First-principles data

crystal; symmetry; system; method; remark; result; experimental value
AlInCu2Te4; No. 82; -; DFT (PBEsol); -; "hole eff. mass (directional harmonic avg.) 0.146 m_0; modulus of rigidity (Hill average) 22.99 GPa; modulus of elasticity (Hill average) 60.44 GPa; elastic constant C11 74.24 GPa; elastic constant C12 44.66 GPa"; -
SiP (silicon phosphide); No. 160; nanosheet, 1 layer; DFT-LDA; -; calculated energy gap 1.37 eV; bulk SiP (Cmc21): band gap 1.71 eV
Al12Ti(001) surface; No. 204; 3.8 Å film; r2SCAN meta-GGA; -; "average nearest-neighbor distance 2.692 angstrom; film thickness (nucleus to nucleus) 2.723 angstrom; minimum atomic pair distance r_min 2.674 angstrom"; -
anticotunnite magnesium silicide(001) surface; -; 4.0 Å film; HSE06 hybrid DFT; doubtful: it includes the strain energy of another functional's geometry; surface energy σ 0.69 J m-2; -
Al4Ni3Ru3Nb2; No. 1; -; r2SCAN meta-GGA; -; "unit-cell parameter a 3.034 angstrom; lattice parameter b 6.708 angstrom; cell parameter along the c axis 8.465 angstrom"; -
Mg3Zn2In; P4/mmm; (110) surface, 4.6 Å film; HSE06 hybrid DFT; -; workfunction 3.94 eV; -
D019 SnTi3; -; indium-for-tin substitution, 1 in 6; HSE06 hybrid DFT; -; near-Fermi-level density of states (DOS, window half-width ≈ 0.4 eV) 0.739 states/eV per atom; -
NbTi3C2N2(11-20) surface; No. 160; 7.6 Å film; vdW-DF3-opt1; -; near-Fermi-level density of states (DOS, window half-width ≈ 0.2 eV) 0.443 states/eV per atom; -